Computed values

hexagonal ZrMoN2 in P-6m2, +0.5% biaxial strain in the (0001) plane by DFT-PBEsol -> volume 10.8 Å³/atom
trigonal ordered Mg0.5Zn0.5O in P3m1, +2.4% uniaxial strain along [0001] by DFT (LDA) -> volume 11.4 Å³/atom
tetragonal vanadyl molybdate in I4mm by DFT-PBEsol -> volume 16.3 Å³/atom; vs measured: VMoO5 (P4/n): volume 13.30 Å³/atom (diffraction)
hexagonal ordered W0.5Mo0.5SSe in P-6m2 by PBE+D3(BJ) -> volume 18.5 Å³/atom
tetragonal ordered In0.5Ga0.5N in P-4m2 by GFN1-xTB (tight binding) -> volume 14.8 Å³/atom
orthorhombic carbon dioxide in Ima2, -2% biaxial strain in the (010) plane by MACE-MPA-0 (machine-learned potential) -> volume 9.4 Å³/atom; vs measured: unstrained CO2 (Pa-3): volume 14.82 Å³/atom (150 K, diffraction)
cubic Li3Hg in Fm-3m by PBE+D3(BJ) -> volume 16.1 Å³/atom; vs measured: volume 17.65 Å³/atom (diffraction)
tetragonal TiWO5 in I4mm by DFT-PBE -> volume 17.7 Å³/atom
HfVN2 in P4/mmm by DFT-r2SCAN (remark: doubtful) -> volume 10.6 Å³/atom
Ti4CN3 in Cmmm by DFT-r2SCAN -> volume 9.7 Å³/atom
cubic SrTiO3 in Pm-3m, +1% uniaxial strain along [001] by PET-OMat-S (machine-learned potential) -> volume 12.3 Å³/atom; vs measured: unstrained SrTiO3 (Pm-3m): volume 11.85 Å³/atom (diffraction)
Zr2CN in Pnnm by DFT-PBEsol -> volume 12.3 Å³/atom
NaZnHF2 in Pmmm, at 5 GPa by DFT (LDA) -> volume 9.7 Å³/atom
HgTe in F-43m, +0.8% uniaxial strain along [110] by Stillinger-Weber (force field) -> volume 33.8 Å³/atom; vs measured: unstrained HgTe (F-43m): volume 33.50 Å³/atom (diffraction)
antifluorite potassium telluride by SCAN -> volume 45.1 Å³/atom; vs measured: volume 45.15 Å³/atom (diffraction)
rhombohedral PtRhCo2 in R-3m by DFT-PBE -> volume 13.2 Å³/atom
tetragonal ZrNbCN in P4/mmm, P4/mmm order with 33% unlike pairs by PET-OMAD-S (machine-learned potential) -> volume 11.5 Å³/atom
tetragonal ordered AgAl0.5Ga0.5S2 in I-4 by PBEsol+D3(BJ) -> volume 20.2 Å³/atom
tetragonal Fe7CoNi6 in P4/mmm, -2.4% uniaxial strain along [001] by MEAM (force field) -> volume 11.4 Å³/atom
orthorhombic MgGaB2C2 in Pmm2 by DFT-PBEsol -> volume 10.6 Å³/atom
MnCo3 in P4/mmm, +1% biaxial strain in the (001) plane by MACE-MPA-0 (machine-learned potential) -> volume 11.6 Å³/atom
trigonal ordered Sn1.5Si0.5C in P3m1, -2.4% biaxial strain in the (0001) plane by rVV10 -> volume 18.8 Å³/atom
MgS in P3m1, +1% biaxial strain in the (0001) plane by PET-OMat-S+D3(BJ) (machine-learned potential) -> volume 22.5 Å³/atom; vs measured: unstrained MgS (Fm-3m): volume 17.61 Å³/atom (diffraction)
3C-silicon carbide by DFT-PBEsol -> volume 10.4 Å³/atom; vs measured: volume 10.35 Å³/atom (diffraction)